DFT results

When gamma-TiAl [P4/mmm] is calculated with DFT (PBEsol), the Debye temperature (elastic) is 559.9 K. We ran revPBE on Na2O [Fm-3m] and found that its calculated smallest direct gap is 2.157 eV. We ran DFT (PBEsol) on AlBP2 [P-4m2] and found that its softest optical mode frequency at q = 0 (negative if unstable) is 179.7 1/cm. We ran r2SCAN meta-GGA on cuprous oxide (Cu2O) [Pn-3m] (at 4 GPa) and found that its calculated smallest direct gap is 0.839 eV. In the lab, Cu2O (cuprite, Pn-3m) at ambient pressure shows a band gap of 2.06 eV. When Na2HgO2 [I4/mmm] is calculated with r2SCAN meta-GGA, the cell volume per atom is 15.2 Å^3/atom. Experimentally, Na2HgO2 (I4/mmm) has a volume of 15.58 Å³/atom (diffraction). We ran HSE06@PBE on cubic aluminum arsenide (-3% uniaxial strain along [111]) and found that its calculated band gap is 1.82 eV. When unstrained AlAs (F-43m) is measured, the band gap is 2.17 eV (300 K). We ran AM05 on TaCo2Al [P4/mmm] and found that its calculated band gap is 0.00 eV. When tantalum (Ta) [Im-3m] (+1% biaxial strain in the (001) plane) is calculated with DFT (PBE), the cell volume per atom is 18.4 Å^3/atom. As measured, unstrained Ta (Im-3m) has a volume of 18.06 Å³/atom (diffraction).